Simulation summary

When GaZn₂CaSi [I4mm] is calculated with PBEsol (remark: without LO-TO splitting), the maximum zone-center phonon frequency (no LO-TO splitting) is 357 1/cm.

When CrTi₂N [R-3m] is calculated with LDA, the net magnetic moment μ is 0.12 μB/atom.

When PdLi₂Sb [F-43m] is calculated with r²SCAN, the near-Fermi-level density of states (DOS, window half-width ≈ 0.2 eV) is 0.306 states/eV per atom, the average electron speed at the Fermi level is 8.244 10⁵ m/s, the orientationally averaged unscreened plasma frequency is 5.992 eV and the (ρλ)_avg over directions is 11.84 10⁻¹⁶ Ω m².

We ran r2SCAN+D4 on RbSiH₂ [C2] and found that its low-frequency dielectric constant is 5.3.

When NbHf₃S₈ [P-3m1] is calculated with rVV10, the elastic stiffness constant C33 is 46.86 GPa, the elastic stiffness constant C44 is 11.35 GPa and the ν (Hill average) is 0.230.

We ran r²SCAN on D022 Ni₃W and found that its intrinsic resistivity at 300 K is 21.5 uOhm cm.

When NiCo₃Nb₂Si₄ [C222] is calculated with PBEsol, the bulk modulus is 219 GPa.

We ran EAM (force field) on Al₃NiPtCuZr₃ [P-6] (remark: without LO-TO splitting) and found that its maximum zone-center phonon frequency (no LO-TO splitting) is 322 1/cm.

When AlW₄B [I422] is calculated with PET-OMat-S (machine-learned potential), the atomic volume is 13.9 Å3/atom.

We ran r²SCAN on In2Ga2AlN5 [I-4m2] and found that its frequency of the lowest Γ-point optical mode (negative values denote imaginary frequencies) is 91.21 1/cm, its isotropic average of the lattice thermal conductivity tensor at 300 K is 79.39 W m⁻¹ K⁻¹, its basal-plane (⊥ c) lattice thermal conductivity at T = 300 K is 95.93 W m⁻¹ K⁻¹ and its mean κ_lat of the monoisotopic crystal at T = 300 K is 83.40 W m⁻¹ K⁻¹.

When Sn₂SiGeO₈ [I-4m2] is calculated with rVV10, the atomic volume is 11.6 Å3/atom.

We ran BEEF-vdW on MoWTa₂C₄ [Amm2] and found that its near-Fermi-level density of states (DOS, window half-width ≈ 0.2 eV) is 0.647 states/eV per atom.

When rhombohedral Bi [R-3m] is calculated with HSE12, the frequency of the lowest Γ-point optical mode (negative values denote imaginary frequencies) is 97.49 1/cm.

When SrPbSSe [R3m] is calculated with r²SCAN, the hole effective mass (harmonic mean over directions) is 0.392 m_e.

When CuNb₂CS₂ [P3m1] (under 7.5 GPa pressure) is calculated with LAK, the near-Fermi-level density of states (DOS, window half-width ≈ 0.2 eV) is 0.233 states/eV per atom.

When FeO [Cmcm] is calculated with PBEsol+DMFT, the highest long-lived on-site d-electron moment in the paramagnetic (PM) phase is 3.821 μ_B and the maximum instantaneous local moment of a d shell is 3.845 μ_B.

Experimentally, Sn2F3Cl (P212121) has a volume of 20.39 Å³/atom (diffraction). We ran r2SCAN+SOC on Sn₂F₃Cl [Cmcm] and found that its atomic volume is 21.1 Å3/atom.

When LaCaCsI₆ [P312] is calculated with LDA (remark: doubtful: it relaxed to a cell whose proportions differ from the given one's by over 8%), the theoretical E_g (direct) is 3.311 eV.

In experiments on MgPt3 (P4/mmm), the volume is 14.00 Å³/atom (diffraction). We ran PBEsol on MgPt3 [Fmmm] and found that its atomic volume is 15.1 Å3/atom.

We ran r²SCAN on Si₃Ge [Fm-3m] and found that its atomic volume is 15.5 Å3/atom.

We ran PBEsol on Sr₂OPo [P4/nmm] (under +3% shear between [001] and [110]) and found that its low-frequency dielectric constant is 14.3.

We ran r2SCAN+rVV10 on Cr₃N₂ [R-3m] (-0.8% strain applied along the [1-100] axis) and found that its atomic volume is 8.6 Å3/atom.

We ran HSE06 on Sn₃Ge₅ [I-42m] and found that its atomic volume is 21.9 Å3/atom.

We ran r²SCAN on Ni₁₀SiGe [P-1] (remark: doubtful) and found that its E_form is -0.19 eV/atom.